Computed values

We ran HSE06@PBE on rhombohedral K<sub>4</sub>ZnP<sub>2</sub> [#166] ((0001)-plane biaxial strain: -0.5%) and found that its calculated minimum direct energy gap is 1.661 eV.
We ran PBE0@PBE on orthorhombic ordered Ge<sub>0.25</sub>Si<sub>0.75</sub> [#44] (under biaxial strain of +1.5% in the (010) plane, other dimensions fixed) and found that its calculated minimum direct energy gap is 1.669 eV.
We ran r2SCAN on hexagonal Cr<sub>3</sub>Ge<sub>2</sub> [#187] and found that its frequency of the lowest Γ-point optical mode (negative values denote imaginary frequencies) is 113.0 cm⁻¹.
We ran MACE-MPA-0 (machine-learned potential) on tetragonal LiCdPO<sub>4</sub> [#82] and found that its Hill-averaged shear modulus G<sub>H</sub> is 22.01 GPa, its Young's modulus (Voigt–Reuss–Hill average) is 58.30 GPa, its elastic stiffness constant C<sub>11</sub> is 85.75 GPa, its elastic stiffness constant C<sub>12</sub> is 38.78 GPa, its elastic stiffness constant C<sub>13</sub> is 45.96 GPa and its elastic stiffness constant C<sub>33</sub> is 66.67 GPa.
We ran PBE on tetragonal ordered Hf<sub>0.5</sub>Zr<sub>0.5</sub>O<sub>2</sub> [#109] and found that its frequency of the lowest Γ-point optical mode (negative values denote imaginary frequencies) is 72.00 cm⁻¹.
We ran PET-MAD-S 1.6 (machine-learned potential) on orthorhombic SnPb<sub>2</sub>S<sub>3</sub> [#71] (remark: without LO-TO splitting) and found that its highest optical phonon frequency at Γ is 207 cm⁻¹.
We ran PBE on tetragonal Cu<sub>2</sub>PbPAs [#99] (external pressure of 6 GPa) and found that its a-axis lattice constant is 3.664 angstrom, its c-axis lattice parameter is 7.293 angstrom, its calculated density is 7.468 g cm⁻³, its average distance from each atom to its closest neighbor is 2.481 angstrom, its minimum first-shell coordination distance d<sub>min</sub> of P is 2.374 angstrom and its distance from P to its farthest first-shell neighbor is 2.374 angstrom.
When cubic TaO<sub>2</sub> [#225] (external pressure of 6 GPa) is calculated with WC, the density of states within about 0.2 eV of the Fermi energy is 1.333 states/eV per atom and the mean magnitude of the group velocity on the Fermi surface is 1.949 10⁵ m/s.
When monoclinic YScAl<sub>2</sub>N<sub>4</sub> [#10] ((001)-plane biaxial strain: -1.5%) is calculated with SevenNet-0 (machine-learned potential), the frequency of the lowest Γ-point optical mode (negative values denote imaginary frequencies) is 107.5 cm⁻¹.
When tetragonal ordered Mg<sub>0.8</sub>Zn<sub>0.2</sub>O [#87] is calculated with PBE, the conduction-band effective mass is 0.32 m_0.
When trigonal ordered TiSnS<sub>3.5</sub>Se<sub>0.5</sub> [#156] (under uniaxial strain of +2.4% in the [1-100] direction) is calculated with LDA, the atomic volume is 20 Å³ per atom.
We ran PBE on tetragonal SrGeN<sub>2</sub> [#129] and found that its atomic volume is 14 Å³ per atom.
When HfZr [P-6m2] (+2% biaxial strain in the (0001) plane, other dimensions held) is calculated with SevenNet-l3i5 (machine-learned potential) (remark: without LO-TO splitting), the highest optical phonon frequency at Γ is 88 cm⁻¹.
We ran r2SCAN+D3(BJ) on gamma-GaSe [#160] ((0001)-plane biaxial strain: +2%) and found that its atomic volume is 25 Å³ per atom. In experiments on unstrained GaSe (P63/mmc), the volume is 24.13 Å³/atom (diffraction).
When Ti8Al4CN3 [P-3m1] (-0.75% biaxial strain in the (10-10) plane) is calculated with PBE, the atomic volume is 13 Å³ per atom.
We ran AM05 on cubic SrSnO<sub>3</sub> [#221] (in the unit cell of SrRuO<sub>3</sub>) and found that its calculated E<sub>gap</sub> is 2.9 eV. In the lab, unstrained SrSnO3 (perovskite, Pnma) shows an optical gap of 4.06 eV.
When orthorhombic Sr<sub>2</sub>Cr<sub>2</sub>O<sub>5</sub> [#55] is calculated with PBE+U, the heat of formation is -2.6 eV per atom.
When triclinic PbGe<sub>5</sub>Si<sub>10</sub> [#1] is calculated with PBE, the calculated minimum direct energy gap is 0.384 eV.
We ran RPBE on γ-TiH [P42/mmc] (at 7.5 GPa) and found that its calculated E<sub>gap</sub> is 0.0 eV.
When rhombohedral ordered Ga<sub>0.5</sub>In<sub>0.5</sub>As<sub>0.5</sub>Sb<sub>0.5</sub> [#160] is calculated with PBE, the frequency of the lowest Γ-point optical mode (negative values denote imaginary frequencies) is 40.38 cm⁻¹.
When rhombohedral MgHfO<sub>3</sub> [#161] is calculated with LDA, the calculated minimum direct energy gap is 5.057 eV.
We ran r2SCAN on rhombohedral ordered BeIr<sub>2</sub>Ga<sub>0.5</sub>Al<sub>0.5</sub> [#166] ((0001)-plane biaxial strain: -0.8%) and found that its out-of-plane strain ε<sub>⊥</sub> for the (0001) orientation is 0.735 %.
We ran r2SCAN on orthorhombic SrCr<sub>2</sub>O<sub>4</sub> [#31] and found that its max. atomic spin moment m<sub>s</sub> is 2.850 μ_B.
When rock-salt SiC [Fm-3m] is calculated with PBE, the density of states within about 0.2 eV of the Fermi energy is 0.164 states/eV per atom, the mean magnitude of the group velocity on the Fermi surface is 5.341 10⁵ m/s and the total energy with respect to the P3m1 structure is 741.2 meV atom⁻¹.